r²SCAN+D4 gives Ba1 O4 Ra3 [Cmmm] (remark: without LO-TO splitting) a top optical phonon of 383 cm⁻¹.
DFT (PBEsol) gives Bi1 Hf2 Sb1 Sc2 [I4mm] (remark: without LO-TO splitting) a top optical phonon of 216 cm⁻¹.
DFT (LDA) predicts that Pt5 Sn1 [P6̄2m] (remark: without LO-TO splitting) has a top optical phonon of 187 cm⁻¹.
DFT (r2SCAN) predicts that Cd1 O1 [P3m1] (remark: without LO-TO splitting) has a top optical phonon of 465 cm⁻¹. Experiment gives Cd1 O1 (rocksalt, Fm-3m) a highest zone-centre phonon of 262 cm⁻¹ (infrared measurements).
hybrid DFT (HSE06) gives Au3 Pd1 Sc2 [P4mm] (remark: without LO-TO splitting) a top optical phonon of 238 cm⁻¹.
hybrid DFT (HSE06) gives Al1 Ca1 Ni4 [F4̄3m] (lattice fixed to that of CaMgNi₄) (remark: without LO-TO splitting) a top optical phonon of 295 cm⁻¹.
DFT (PBEsol) gives In1 Mg1 Sr1 Zn1 [R3m] (remark: without LO-TO splitting) a top optical phonon of 257 cm⁻¹.
DFT (PBEsol) predicts that Y2CuZnP2O2 [P-4m2] (on the lattice of Y2CuZnAs2O2) (remark: without LO-TO splitting) has a top optical phonon of 524 cm⁻¹.
hybrid DFT (HSE06) gives Ba1 Fe1 Ru1 S6 [P6̄m2] (remark: without LO-TO splitting) a top optical phonon of 443 cm⁻¹.
DFT (PBEsol) predicts that ordered In₀.₂₅Al₀.₇₅P₀.₇₅As₀.₂₅ [Pmm2] (remark: without LO-TO splitting) has a top optical phonon of 438 cm⁻¹.
GFN1-xTB (tight binding) predicts that B20 CoSi (under uniaxial strain of -2.4% in the [110] direction) (remark: without LO-TO splitting) has a top optical phonon of 429 cm⁻¹. Experimentally, unstrained CoSi (B20 cubic, P213) has a highest zone-centre phonon of 423.4 cm⁻¹ (single crystal, 40 K, inelastic neutron scattering).
DFT (PBEsol) gives Ni1 Pt2 Zr1 [P4/mmm] (remark: without LO-TO splitting) a top optical phonon of 203 cm⁻¹.
DFT (r2SCAN) gives ordered Ga₀.₂₅Al₀.₇₅P₀.₇₅Sb₀.₂₅ [Pmm2] (remark: without LO-TO splitting) a top optical phonon of 443 cm⁻¹.
DFT (PBEsol) predicts that B2 Pt1 Rh1 [I4̄m2] (1.5 GPa) (remark: without LO-TO splitting) has a top optical phonon of 806 cm⁻¹.
DFT (r2SCAN) predicts that Cd1 Cr1 F6 In1 [P312] (lattice fixed to that of MoCdInF₆) (remark: without LO-TO splitting) has a top optical phonon of 487 cm⁻¹.
DFT (r2SCAN) gives Co6 Sn3 Ti1 V2 [Immm] (remark: without LO-TO splitting) a top optical phonon of 274 cm⁻¹.
rVV10 gives Al2 Br6 Ra1 [R3] (lattice fixed to that of RaGa₂Br₆) (remark: without LO-TO splitting) a top optical phonon of 443 cm⁻¹.
MACE-MPA-0 (machine-learned potential) gives Al2 In3 N2 Sb3 [R3m] (remark: without LO-TO splitting) a top optical phonon of 687 cm⁻¹.
SOGGA gives As2 Ga5 N3 [R3m] (remark: without LO-TO splitting) a top optical phonon of 628 cm⁻¹.
r²SCAN+D3(BJ) gives YNiNS [R-3m] (remark: without LO-TO splitting) a top optical phonon of 601 cm⁻¹.
DFT (PBEsol) predicts that ordered PbS₀.₂₅Se₀.₂₅Te₀.₅ [P3m1] (lattice fixed to that of Hg₄SSeTe₂) (remark: without LO-TO splitting) has a top optical phonon of 254 cm⁻¹.
DFT (PBEsol) gives Au2In2BiSb [P-4m2] (+1% biaxial strain in the (001) plane) (remark: without LO-TO splitting) a top optical phonon of 130 cm⁻¹.
SevenNet-0 (machine-learned potential) predicts that ordered Hg₀.₇₅Zn₀.₂₅S₀.₂₅Te₀.₇₅ [R3m] ((112̄0) biaxial strain, ε∥ = +2.4%, ε⊥ = 0) (remark: without LO-TO splitting) has a top optical phonon of 244 cm⁻¹.
PET-OMat-S (machine-learned potential) gives BaIr3B2 [P6/mmm] (remark: without LO-TO splitting) a top optical phonon of 599 cm⁻¹.